First-principles data

We ran r2SCAN+U on V2O5 in P212121 and found that its shear modulus G is 33 GPa and its elastic modulus is 75 GPa.
When Ru2Pt in R-3m is calculated with r2SCAN, the shear modulus G is 132 GPa and the elastic modulus is 347 GPa.
We ran r2SCAN on AlAg5 in P-62m and found that its shear modulus G is 29 GPa and its elastic modulus is 80 GPa.
We ran r2SCAN+rVV10 on AlSe in R3m and found that its shear modulus G is 19 GPa and its elastic modulus is 47 GPa.
We ran r2SCAN+rVV10 on NiAs-type MnAs and found that its shear modulus G is 47 GPa and its elastic modulus is 115 GPa.
When Nb2N3 in P-4m2 is calculated with r2SCAN, the shear modulus G is 174 GPa and the elastic modulus is 444 GPa.
We ran r2SCAN on antifluorite Na2O and found that its shear modulus G is 35 GPa and its elastic modulus is 85 GPa.
We ran r2SCAN+U on CrFe8Ba7As16O44 in Pm and found that its shear modulus G is 33 GPa and its elastic modulus is 84 GPa.
We ran r2SCAN on In2Be15Mg7Te24 in P1 and found that its shear modulus G is 24 GPa and its elastic modulus is 61 GPa.
When MgSiN2 in Pmc21 is calculated with r2SCAN, the shear modulus G is 97 GPa and the elastic modulus is 247 GPa. Measurements on MgSiN2 (Pna21) find a shear modulus of 113 GPa (powder) and a Young's modulus of 281 GPa (powder).
When Li12O4ICl3 in Im-3m is calculated with r2SCAN, the shear modulus G is 39 GPa and the elastic modulus is 94 GPa.
When Chevrel-phase Mo3MgSe4 in P-1 is calculated with r2SCAN, the shear modulus G is 29 GPa and the elastic modulus is 73 GPa.
When ScIn22MoSe30S6 in Cm is calculated with r2SCAN+rVV10, the shear modulus G is 23 GPa and the elastic modulus is 59 GPa.
We ran r2SCAN+rVV10 on BeCd4S5 in I-4 and found that its shear modulus G is 22 GPa and its elastic modulus is 60 GPa.
We ran r2SCAN on Y4SrSi3O13 in P-6 and found that its shear modulus G is 62 GPa and its elastic modulus is 162 GPa.
We ran r2SCAN on Al6Be2Os3Y in P6/mmm and found that its shear modulus G is 105 GPa and its elastic modulus is 259 GPa.
We ran r2SCAN on YCrWO6 in Pna21 and found that its shear modulus G is 99 GPa and its elastic modulus is 251 GPa.
When CoSbTe in P21/c is calculated with r2SCAN, the shear modulus G is 71 GPa and the elastic modulus is 173 GPa.
When AgFeS2 in I-42d is calculated with r2SCAN, the shear modulus G is 16 GPa and the elastic modulus is 45 GPa.
We ran r2SCAN on TiNbMoAl3Si3 in Fdd2 and found that its shear modulus G is 100 GPa and its elastic modulus is 248 GPa.
We ran r2SCAN on MnP-type PdSi in Pnma and found that its shear modulus G is 67 GPa and its elastic modulus is 178 GPa.
When Al3In4N7 in P3 is calculated with r2SCAN+rVV10, the shear modulus G is 83 GPa and the elastic modulus is 214 GPa.
We ran r2SCAN+rVV10 on Ta2RbSbO8 in P2/c and found that its shear modulus G is 38 GPa and its elastic modulus is 99 GPa.
We ran r2SCAN on σ-OsW2 and found that its shear modulus G is 165 GPa and its elastic modulus is 428 GPa.
We ran r2SCAN on Mg7Ge9O24 in P2 and found that its shear modulus G is 60 GPa and its elastic modulus is 152 GPa.
When MgVOsIr in F-43m is calculated with r2SCAN, the shear modulus G is 132 GPa and the elastic modulus is 336 GPa.
When SrCaF4 in P4/mmm is calculated with r2SCAN, the shear modulus G is 38 GPa and the elastic modulus is 100 GPa.
When Ba2PdAu2 in Cmcm is calculated with r2SCAN, the shear modulus G is 16 GPa and the elastic modulus is 43 GPa.
We ran r2SCAN+rVV10 on La3Ba5Sb6 in Pc and found that its shear modulus G is 22 GPa and its elastic modulus is 55 GPa.
When Al2SbSe in R3m is calculated with r2SCAN+D4, the shear modulus G is 20 GPa and the elastic modulus is 50 GPa.
We ran r2SCAN on CuCo2Te in P4mm and found that its shear modulus G is 23 GPa and its elastic modulus is 55 GPa.
When Mn7O8 in Fm-3m is calculated with r2SCAN+U, the shear modulus G is 65 GPa and the elastic modulus is 169 GPa.